HSE06 hybrid DFT predicts that MgAl2S4 (space group I-4) has an atomic volume of 22.1 Å3/atom. In experiments on MgAl2S4 (Pnma), the volume is 19.10 Å³/atom (diffraction). PET-OMat-S (machine-learned potential) predicts that Pt2Co3Fe3 (space group Pmm2) (superlattice, 1/1 stacking) has a bulk modulus of 194 GPa. OFR2 predicts that Sc3CuPt (space group P2/c) (2 + 2 superlattice) (remark: doubtful: it includes the strain energy of another functional's geometry) has a ΔE_f of -0.59 eV atom⁻¹. DFT-LDA gives WFePt2 (space group P4/mmm) a ΔE_f of -0.22 eV atom⁻¹. MACE-MPA-0 (machine-learned potential) gives InCuMg2Sr (space group I4mm) a ΔE_f of -0.18 eV atom⁻¹. HSE06 hybrid DFT predicts that ScYC3N6 (space group P21/m) (superlattice, 2/2 stacking) has a calculated E_gap of 3.28 eV. HSE06 hybrid DFT predicts that BiEr2Se (space group R-3m) has a density of states within about 0.4 eV of the Fermi energy of 0.388 states/eV per atom, a spin polarization near E_F of -11.39 % and a maximum spin magnetic moment on a single atom of 3.020 Bohr magnetons. DFT (PBEsol) gives ordered Hf3Sn0.5Ge0.5N (space group C2/m) (superlattice, 2/2 stacking) an atomic volume of 16.4 Å3/atom. HSE06 hybrid DFT predicts that CsCl-type MnNi has a calculated E_gap of 0.00 eV. In experiments on MnNi (L1_0, P4/mmm), the band gap is 0 eV (a metal, no gap). r2SCAN meta-GGA gives Mg2AuAgY4 (space group P4/mmm) (superlattice, 1/1 stacking) a ΔE_f of -0.33 eV atom⁻¹. rSCAN predicts that MoPt2-type Pt2V (space group Immm) (remark: doubtful: it includes the strain energy of another functional's geometry) has a ΔE_f of -0.59 eV atom⁻¹. Experiment gives it a formation enthalpy of -111.6 kJ/mol, or -0.3856 eV/atom (direct synthesis calorimetry at 1473 K). r2SCAN meta-GGA gives CaCuAuSn2 (space group P2/m) (1 + 1 superlattice) an atomic volume of 22.9 Å3/atom. PET-OMat-S (machine-learned potential) gives PdVTa (space group P4mm) (superlattice, 1/1 stacking) a bulk modulus of 180 GPa. GW (G0W0 from PBEsol) gives Co (space group Fm-3m) a calculated E_gap of 0.00 eV. Experiment gives it a band gap of 0 eV (A1, metallic, no gap). BEEF-vdW predicts that CrMn (space group P4/nmm) (superlattice, 2/2 stacking) has an atomic volume of 11.2 Å3/atom. DFT (PBEsol) gives Pt2InGaSi2 (space group P-4m2) (1 + 1 superlattice) an atomic volume of 17.6 Å3/atom.